First-principles data

Formula, Symmetry, System, Functional, Remark, Electron affinity [eV], experimental value
Ge₃Si₂Sn(100) surface, "Pmn2₁, No. 31", "6.2 Å film, hydrogen-capped", DFT (PBE), -, 3.34, -
CdSn2Te3, P-3m1, "(10-10) surface, 11.6 Å film", WC, -, 4.35, -
wurtzite CdTe(112̄0) surface, "P6₃mc, No. 186", 11.7 Å film, DFT (PBE), -, 3.97, CdTe (F-43m): electron affinity 4.28 eV
Ge₄SSeTe₂, "P2₁/m, No. 11", "2D slab, 2 layers", rev-vdW-DF2, -, 4.00, -
HfPt₃S₃Se₅, "Pm, No. 6", "2D slab, 2 layers", r2SCAN+rVV10, doubtful, 4.97, -
α-GaLiO₂(112̄0) surface, -, 7.3 Å film, DFT (PBEsol), -, 3.37, -
CuIn₂PS₂(100) surface, "I4̄m2, No. 119", 4.0 Å film, HSE06 hybrid DFT, -, 3.82, -
HgSeTeZn(112̄0) surface, "R3m, No. 160", 4.4 Å film, DFT (PBE), -, 3.76, -